DFT results

Task: estimate the LDA result for Be2SnSiAs4 (I-4) (remark: doubtful: it includes the strain energy of another functional's geometry).
Answer: heat of formation -0.2 eV atom⁻¹

Task: estimate the HSE06 result for the (010) face of Y-Zn-Al compound Y₆Zn₅Al (Cmmm, #65) (thickness t = 15.0 Å).
Answer: calculated Eg 0.0 eV

Q: What does r2SCAN give for neutral v_{Rb} in Cl3 I1 Pd1 Rb2 (Amm2, #38) (supercell of 28 atoms)?
A: The total spin moment per cell is 1 μ_B and the largest local magnetic moment (spin contribution) is 0.224 μ_B.

Q: What does LDA give for the (010) surface of La4N2O3 (C2/m) (7.3 Å film)?
A: The E_vac − E_VBM is 3.4 eV.

Q: What does HSEsol give for the scandium zirconium cobalt silicide ScZrCoSi₂ (C2/m, #12)?
A: The density of states within about 0.2 eV of the Fermi energy is 0.308 states/eV per atom.

Q: What does PBEsol+DMFT give for a sheet of Mn2GeI6 (P-31m) (2 layers) (remark: not the ground state)?
A: The calculated Eg is 3.4 eV.

Q: What does LDA give for Ba3Ta2O7 (I4/mmm)?
A: The density of states within about 0.4 eV of the Fermi energy is 0.241 states/eV per atom.

Task: estimate the WC result for the ordered Mg₀.₅Cd₀.₅S(010) surface (Pmmn, #59) (thickness t = 13.2 Å).
Answer: E_vac − E_CBM 4.1 eV

Task: estimate the r2SCAN result for the (10-11) face of zinc indium antimonide Zn₂InSb₂ (P-3m1, #164) (thickness t = 13.4 Å).
Answer: avg. NN distance rNN 2.753 Å, separation of the film's two opposite outermost atomic planes 11.26 Å and minimum nearest-neighbour distance 2.614 Å

Q: What does BEEF-vdW give for the manganese nitride Mn₃N₂ (I4/mmm, #139) (remark: not the ground state)?
A: The density of states within about 0.4 eV of the Fermi energy is 0.708 states/eV per atom, the spin polarisation in the vicinity of the Fermi level is -26.41 % and the largest local magnetic moment (spin contribution) is 2.763 μ_B.
Experimentally, it has an ordered moment of 3.4 μB (for Mn, 11 K, neutron powder diffraction).

Task: estimate the MVS result for Ti_{Sb} in Sb2 Sn1 Te4 (R-3m, #166) (1 out of 8).
Answer: total spin moment per cell 1 μ_B and largest local magnetic moment (spin contribution) 0.992 μ_B

Q: What does r2SCAN give for neutral Ca_{Ga} (4-fold site) in Ca-Au-Zn-Ga compound CaAuZnGa₂ (Imm2, #44) (supercell of 25 atoms)?
A: The density of states within about 0.4 eV of the Fermi energy is 0.374 states/eV per atom.

Task: estimate the HSE06 result for C_{N} (next to 3 Hf and 3 Zr) in ordered Hf₀.₃₇₅Zr₀.₅Ti₀.₁₂₅N (R-3m, #166) (1 out of 16) (remark: doubtful: it includes the strain energy of another functional's geometry).
Answer: substitutional energy 1.3 eV

Task: estimate the PET-OMat-S (machine-learned potential) result for neutral Liᵢ in tin hafnium molybdenum sulfide SnHf₂MoS₈ (C2/m, #12) (relative to the pure elements, supercell of 24 atoms).
Answer: E_f -2.3 eV

Task: estimate the r2SCAN result for the (001) face of Ca-Mg-Ag compound CaMg₄Ag₂ (P4₂/mnm, #136) (thickness t = 9.1 Å).
Answer: surface energy 0.8 J/m^2

Task: estimate the LDA result for ordered Sn₀.₅Ge₀.₅SeS (P1, #1) (remark: doubtful).
Answer: electron effective mass m* 0.64 m0

Task: estimate the SevenNet-l3i5 (machine-learned potential) result for the (11-20) face of Rh-Co-Ni compound RhCo₃Ni₂ (P3m1, #156) (thickness t = 7.6 Å).
Answer: surface energy 2.3 J/m^2

Task: estimate the SevenNet-l3i5 (machine-learned potential) result for the Ti-Co-Sn compound TiCoSn (Pnma, #62).
Answer: polycrystalline shear modulus in the Voigt-Reuss-Hill approximation 39.76 GPa, VRH Young's modulus 107.7 GPa, ν (Hill average) 0.355, polycrystalline longitudinal elastic wave velocity vl 4.875 km s⁻¹, polycrystalline transverse sound velocity 2.312 km s⁻¹ and θD from the mean sound velocity 302.5 K

Q: What does r2SCAN+SOC give for Hf substituting for Ta (next to 4 Ta and 4 W) in Ta4W3 (R-3m) (1 in 16)?
A: The substitutional energy is 0.6 eV.

Q: What does PET-OMAD-S (machine-learned potential) give for ordered Ta₀.₂₅Nb₀.₇₅C (Pm-3m, #221)?
A: The polycrystalline shear modulus in the Voigt-Reuss-Hill approximation is 137.8 GPa, the VRH Young's modulus is 354.8 GPa, the highest phonon frequency at q = 0 for the cell used in the calculation is 590.1 1/cm, the energy relative to the composition-weighted average of NbC and TaC in their Fm-3m forms is -3.334 meV per atom, the ν (Hill average) is 0.287 and the polycrystalline longitudinal elastic wave velocity vl is 6.944 km s⁻¹.

Task: estimate the r2SCAN+SOC result for the Ta-Cu-Al compound TaCu₂Al (P4mm, #99).
Answer: density of states within about 0.2 eV of the Fermi energy 0.360 states/eV per atom and average vF 6.130 10⁵ m/s

Task: estimate the TM result for the (110) face of zirconium molybdenum oxide ZrMoO₄ (I4₁/amd, #141) (thickness t = 3.5 Å).
Answer: magnetization M 0.3 μB/atom

Task: estimate the r2SCAN result for the (11-20) face of sodium iridium sulfide NaIrS₂ (P-3m1, #164) (thickness t = 7.3 Å).
Answer: E_vac − E_VBM 4.6 eV

Q: What does HSEsol give for Re_{Au} in Nb-Au compound NbAu₂ (P6/mmm, #191) (x_Re = 5.56%)?
A: The density of states within about 0.4 eV of the Fermi energy is 0.334 states/eV per atom.